## Fe3Co2Pt (P-3m1)
DFT (PBEsol) results
formation energy: -0.01 eV/atom

## CeSi2 (I41/amd)
DFT (PBEsol) results
density: 5.661 g/cm³
mean distance to the nearest neighbour: 2.590 Å
lattice constant a: 4.045 Å
lattice constant c: 14.08 Å
mean distance from the Ce site to its 12 nearest neighbours: 3.093 Å
observed: density 5.4 g/cm³ (X-ray), a = 4.156, c = 13.84 Å (diffraction)

## Sb₂TeO₆ (Ccce)
DFT (PBEsol) results
mean electron effective mass: 0.67 m_e

## HfNbMn₃Ge₄ (Fmm2)
DFT (PBEsol) results
net magnetic moment: 0.56 μB/atom